Computed values

Formula; Space group; Case; observed; Theory; Remark; Result
OsTlI6; R-3m, rhombohedral; -; -; GGA-PBEsol; -; volume per atom 44.7 Å³ per atom
ScPtCuIn; F-43m; -; -; RPA@r²SCAN; -; enthalpy of formation -0.70 eV per atom
MgSnBi2; P4/mmm; on the lattice of CdSnBi2; -; MN15-L; doubtful; "electronic DOS in a window of about ±0.2 eV centered on the Fermi energy 0.540 states/eV per atom; mean carrier speed at the Fermi energy 7.423 10⁵ m/s"
Ga2Al4N3P3; Cm, monoclinic; +1% biaxial strain in the (100) plane; -; PET-OMAD-S (machine-learned potential); -; volume per atom 15.2 Å³ per atom
MnP-type IrSi; Pnma, orthorhombic; -; -; DFT-LDA; -; electronic DOS in a window of about ±0.4 eV centered on the Fermi energy 0.425 states/eV per atom
CrMnSb2O8; Cmmm, orthorhombic; +2.25% shear strain between [010] and [100]; -; PET-OMat-S (machine-learned potential); -; "E_strain 0.598 meV atom⁻¹; shear component of the stress tensor 0.817 GPa"
Ni5AgIn9; P31m, trigonal; +1% biaxial strain in the (0001) plane; -; HSE; -; computed energy band gap 0.00 eV
Sn3O4; P2_1/c, monoclinic; +1.5% biaxial strain in the (100) plane; -; HSE; -; computed lowest direct band-gap energy E_dir 2.933 eV
CsHgTlCl6; P312, trigonal; +3% uniaxial strain along [11-20], other dimensions held; -; GGA-PBEsol; -; m_e* 0.85 m_0
ZnCu2GeSe4; I-4; -; -; SCAN; -; enthalpy of formation -0.40 eV per atom
Ti3Sn; Pm-3m, cubic; -1.2% biaxial strain in the (110) plane; -; r²SCAN+SOC; -; "electronic DOS in a window of about ±0.2 eV centered on the Fermi energy 1.212 states/eV per atom; E_strain 4.126 meV atom⁻¹; average in-plane stress (tensile positive) -3.112 GPa"
PNi2GaO6; R3; -; -; GGA-PBEsol; -; computed lowest direct band-gap energy E_dir 1.153 eV
LaIrPd; Imma, orthorhombic; +4.5% biaxial strain in the (001) plane; -; r²SCAN; -; volume per atom 19.9 Å³ per atom
EuPtGe3; I4mm, tetragonal; -; a = 4.475 Å (BaNiSn3-type tetragonal, powder XRD); GGA-PBEsol; -; "lattice constant a 4.439 Å; unit cell dimension c 9.951 Å; ρ 9.570 g/cm3; ⟨d_NN⟩ 2.610 Å"
V2Cr2Al5; Immm, orthorhombic; -1% biaxial strain in the (001) plane; -; rVV10; -; total magnetic moment per atom 0.19 Bohr magnetons per atom
CrMoSi2C4; P3m1, trigonal; -; -; GGA-PBEsol; -; volume per atom 11.0 Å³ per atom
anticotunnite Mg2Ge; -; +0.8% biaxial strain in the (001) plane; unstrained Mg2Ge (Fm-3m): band gap = 0.55 eV (polycrystal, thermal gap, extrapolated to 0 K); AM05; -; computed energy band gap 0.00 eV
WPt4; I4/m, tetragonal; -; -; PET-OMAD-S (machine-learned potential); -; "arithmetic mean of the Voigt and Reuss shear moduli 105.9 GPa; polycrystalline Young's modulus (Hill) 282.1 GPa; elastic stiffness c11 399.3 GPa; elastic stiffness c12 200.1 GPa; elastic stiffness c13 233.9 GPa; elastic stiffness c33 391.0 GPa"
Ba6MoWO12; R-3, rhombohedral; +2% biaxial strain in the (10-10) plane, other dimensions held; -; r²SCAN; -; computed energy band gap 2.86 eV
MnSn2; I4/mcm, tetragonal; spins 120° spiral; MnSn2 (I4/mcm): ordered moment = 2.33 μB (for Mn, neutron diffraction); GGA-PBEsol; -; "electronic DOS in a window of about ±0.4 eV centered on the Fermi energy 0.918 states/eV per atom; maximum spin magnetic moment on a single atom 2.000 Bohr magnetons; relative total energy (ferromagnetic start = 0) 168.4 meV per Mn atom"
FrK2AgAu2Sb2; C2/m; -; -; r²SCAN; -; enthalpy of formation -0.53 eV per atom
GaCdBi2; Fm-3m, cubic; -; -; LAK; doubtful; "electronic DOS in a window of about ±0.2 eV centered on the Fermi energy 0.507 states/eV per atom; mean carrier speed at the Fermi energy 9.300 10⁵ m/s"
Ga4B2As5Sb; P3m1; -; -; BEEF-vdW; -; enthalpy of formation 0.03 eV per atom
Li2WF6; P312, trigonal; -; -; MS-B86bl; doubtful: it relaxed to a cell whose proportions differ from the given one's by over 8%; volume per atom 12.1 Å³ per atom
NbRu2Zn; Fm-3m, cubic; -; -; RPA@r²SCAN; doubtful: it includes the strain energy of another functional's geometry; enthalpy of formation -0.29 eV per atom
Magnéli phase V9O17; -; -0.75% biaxial strain in the (001) plane; -; HSE; -; total magnetic moment per atom 0.42 Bohr magnetons per atom
C46H44N6Se2; P-1, triclinic; -; -; TASK; -; computed lowest direct band-gap energy E_dir 1.027 eV
ThCr2Si2-type BaPd2As2; -; at 3 GPa; BaPd2As2 (I4/mmm) at ambient pressure: band gap = 0 eV (a metal, no gap); WC; -; computed energy band gap 0.00 eV
Al5N4P; I-4m2; -; -; GGA-PBEsol; -; volume per atom 12.0 Å³ per atom
Li2GeO3; Cc, monoclinic; -; Li2GeO3 (Cmc21): optical gap = 6.0 eV; TASK; -; computed lowest direct band-gap energy E_dir 5.452 eV
C4H6; C2/m, monoclinic; -2.25% biaxial strain in the (001) plane; -; DFT-LDA; -; volume per atom 7.5 Å³ per atom
MnNi2In3; P4/mmm, tetragonal; at 4.5 GPa; -; HSE; -; total magnetic moment per atom 0.00 Bohr magnetons per atom